First-principles data

[SevenNet-0 (machine-learned potential)] hexagonal LiBaBi [P-62m], -1% uniaxial deformation along [0001]: volume = 35.3 Å³/atom
[DFT-LDA] tetragonal Ni6SbTe2 [I4mm]: density of states within about 0.2 eV of the Fermi level = 0.686 states/eV per atom
[GW (G0W0 from PBE)] monoclinic HfMoO5 [Pm]: theoretical smallest direct gap = 2.302 eV
[PBEsol+D3] Al2AsSb [P3m1]: volume = 25.9 Å³/atom
[SevenNet-0+D3(BJ) (machine-learned potential)] tetragonal Sr2TiPbO6 [I4/m]: volume = 13.3 Å³/atom
[GGA-PBEsol] tetragonal Sr2HfSnO6 [P4/m], -1% equibiaxial strain in (001): energy relative to the unstrained cell = 2.709 meV/atom, mean in-plane stress, positive in tension = -3.102 GPa
[GGA-PBE] cubic Sn [Ia-3]: volume = 33.8 Å³/atom [experimental value: Sn (I41/amd): volume = 27.05 Å³/atom (diffraction)]
[SCAN] tetragonal Ca2ZrHfO6 [P4/mmm] (remark: doubtful: it includes the strain energy of another functional's geometry): formation energy = -3.54 eV/atom
[r²SCAN] orthorhombic Sr2SnS4 [Ama2], -1% uniaxial deformation along [100]: volume = 27.3 Å³/atom [experimental value: unstrained Sr2SnS4 (Ama2): volume = 26.61 Å³/atom (diffraction)]
[DFT-LDA] tetragonal SrCo2P2 [I4/mmm], +1.6% uniaxial deformation along [001]: density of states within about 0.2 eV of the Fermi level = 0.897 states/eV per atom, largest spin moment on one atom = 0.000 μB
[PET-OMat-S (machine-learned potential)] orthorhombic In2AsSb [Pmn21]: energy relative to the P3m1 order = -6.950 meV/atom
[r²SCAN] Cd2SeS [Pmn21], +1.5% biaxial strain in the (001) plane: volume = 27.4 Å³/atom
[PBE+D3(BJ)] monoclinic Ta2Pt2S5Se3 [Pm]: volume = 20.5 Å³/atom
[GGA-PBE] tetragonal PbTiO3 [P4mm] (remark: doubtful: it relaxed to a cell whose proportions differ from the given one's by over 8%): volume = 14.1 Å³/atom [experimental value: volume = 12.67 Å³/atom (158 K, diffraction)]
[DFT-LDA] rhombohedral MgSn2O4 [R3m]: density = 5.756 g/cm³, mean distance to the nearest neighbour = 2.105 Å, lattice constant a = 6.586 Å, lattice constant c = 15.01 Å, shortest distance from Sn to another atom = 2.120 Å
[GGA-PBE] orthorhombic HfSi [Cmcm]: volume = 20.1 Å³/atom [experimental value: HfSi (Pnma): volume = 16.97 Å³/atom (diffraction)]